Calculated properties

Sr2Hf3S8 [C2/m], at 4 GPa; r²SCAN (remark: without LO-TO splitting); highest zone-center phonon: 379 cm-1
ordered ScSi$_{0.5}$Ge$_{0.5}$Se$_3$ [No. 146], biaxial ε$_∥$ = -4.5%, (0001) plane; LDA (remark: without LO-TO splitting); highest zone-center phonon: 465 cm-1
MgCdHgS3 [Cm]; PBEsol (remark: without LO-TO splitting); highest zone-center phonon: 343 cm-1
Hf$_6$O [No. 162], constrained to the Ti$_6$O lattice; PET-OMAD-S (machine-learned potential) (remark: without LO-TO splitting); highest zone-center phonon: 621 cm-1
SbAlO2S [P4mm]; r²SCAN (remark: without LO-TO splitting); highest zone-center phonon: 600 cm-1
chalcopyrite ZnGeAs$_2$, biaxial ε$_∥$ = +2.4%, (001) plane; r²SCAN (remark: without LO-TO splitting); highest zone-center phonon: 264 cm-1 [measured: unstrained ZnGeAs2 (I-42d): highest zone-centre phonon 276 cm⁻¹ (room-temperature micro-Raman)]
ordered Cd$_{0.5}$Zn$_{0.5}$O [No. 156]; r²SCAN (remark: without LO-TO splitting); highest zone-center phonon: 566 cm-1
KIF$_6$ [No. 148]; r²SCAN (remark: without LO-TO splitting); highest zone-center phonon: 568 cm-1
HgBaAsH [No. 129], -1.5% equibiaxial strain in (001), other strain components zero; PET-MAD-S 1.6 (machine-learned potential) (remark: without LO-TO splitting); highest zone-center phonon: 768 cm-1
SnB2TiO6 [R-3], +1.6% biaxial strain in the (11-20) plane; r²SCAN (remark: without LO-TO splitting); highest zone-center phonon: 1213 cm-1
LuKS$_2$ [No. 166]; SOGGA (remark: without LO-TO splitting); highest zone-center phonon: 282 cm-1 [measured: highest zone-centre phonon 287 cm⁻¹ (single crystal, 300 K, Raman)]
LaPtGe$_2$Sn [No. 107]; HSE06 (remark: without LO-TO splitting); highest zone-center phonon: 223 cm-1
GaSc$_2$YN$_4$ [No. 25]; HSE06 (remark: without LO-TO splitting); highest zone-center phonon: 648 cm-1
MoN$_2$ [No. 187], biaxial ε$_∥$ = -3%, (0001) plane; r²SCAN (remark: without LO-TO splitting); highest zone-center phonon: 1118 cm-1
ordered Ta$_{0.5}$Nb$_{0.5}$W$_{0.5}$Mo$_{0.5}$ [No. 99]; HSE06 (remark: without LO-TO splitting); highest zone-center phonon: 266 cm-1
ordered Si$_{0.75}$Ge$_{0.25}$TeI [No. 1], biaxial ε$_∥$ = -0.75%, (010) plane; rVV10 (remark: without LO-TO splitting); highest zone-center phonon: 452 cm-1
Mg2HgZnS4 [P3m1]; MACE-MPA-0 (machine-learned potential) (remark: without LO-TO splitting); highest zone-center phonon: 360 cm-1
BeZn3S4 [P-4m2]; r²SCAN+D4 (remark: without LO-TO splitting); highest zone-center phonon: 570 cm-1
AgCu$_7$ [No. 225]; r²SCAN (remark: without LO-TO splitting); highest zone-center phonon: 265 cm-1
IrRhMo$_2$ [No. 47]; PBEsol (remark: without LO-TO splitting); highest zone-center phonon: 222 cm-1
ordered SrS$_{0.2}$Se$_{0.8}$ [No. 139]; PBEsol (remark: without LO-TO splitting); highest zone-center phonon: 230 cm-1
TiHf$_3$CN$_3$ [No. 47]; r²SCAN (remark: without LO-TO splitting); highest zone-center phonon: 652 cm-1
CuHg [No. 187]; PBEsol (remark: without LO-TO splitting); highest zone-center phonon: 198 cm-1
RhAcH$_6$ [No. 166], biaxial ε$_∥$ = -1%, (0001) plane; PBEsol (remark: without LO-TO splitting); highest zone-center phonon: 1951 cm-1